We ran GGA-PBE on O1 Ru1 S1 in Cmmm, no. 65 and found that its density is 5.978 g/cm³, its mean distance to the nearest neighbour is 2.105 Å, its lattice constant a is 6.351 Å, its lattice constant b is 7.804 Å, its lattice constant c is 3.343 Å and its mean distance from the Ru site to its first shell of neighbours is 2.030 Å. We ran PBE+U on Eu2CoAu8 in P4/mmm and found that its volume is 22.5 Å³ per atom. We ran revPBE on cubic silver metaniobate and found that its volume is 12.9 Å³ per atom. Experiment gives AgNbO3 (Pbcm) a volume of 12.15 Å³/atom (292 K, diffraction). When Hg2 S1 Se1 in R3m, no. 160 (in the Cd2SSe lattice) is calculated with LDA, the mean distance to the nearest neighbour is 2.525 Å and the mean distance from the Hg site to its 4 nearest neighbours is 2.555 Å. When N8 Si5 Zr1 in Pm, no. 6 is calculated with GGA-PBEsol, the volume is 11.5 Å³ per atom. When Si1 Sn1 in P63mc, no. 186 is calculated with GFN1-xTB (tight binding), the shear modulus (Hill average) is 21.89 GPa, the Young's modulus (Hill average) is 58.90 GPa, the elastic constant C11 is 90.72 GPa, the elastic constant C12 is 51.57 GPa, the elastic constant C13 is 41.53 GPa and the elastic constant C33 is 124.1 GPa. When MgSO4 in Cmcm is calculated with GGA-PBEsol, the density is 3.016 g/cm³, the mean distance to the nearest neighbour is 1.567 Å, the lattice constant a is 5.172 Å, the lattice constant b is 7.910 Å, the lattice constant c is 6.480 Å and the mean distance from the S site to its 4 nearest neighbours is 1.483 Å. Experimentally, it has a density of 2.93 g/cm³ and a = 5.175, b = 7.876, c = 6.495 Å (300 K, neutron powder diffraction, on the paper's own axes). We ran GGA-PBEsol on Al4 Cd1 Cu1 O8 in F-43m, no. 216 and found that its largest spin moment on one atom is 0.601 μB. We ran GGA-PBE on strontium magnesium tetrafluoride (SrMgF4) in P4/mmm, no. 123 and found that its volume is 13.5 Å³ per atom. Experimentally, SrMgF4 (P21) has a volume of 13.31 Å³/atom (298 K, diffraction). When O4 Ti1 V1 in I-4m2, no. 119 (relaxed from the Pmn2_1 phase) is calculated with r²SCAN, the density of states within about 0.4 eV of the Fermi level is 0.409 states/eV per atom, the spin polarisation near the Fermi level is 97.92 % and the largest spin moment on one atom is 1.019 μB. When a sheet of WMoS4 (+2% uniaxial strain along a shortest lattice vector) is calculated with HSE06@PBE, the electron affinity is 3.72 eV. We ran PBE+U on calcium pyrovanadate (Ca2V2O7) in P-1, no. 2 and found that its largest spin moment on one atom is 0.000 μB.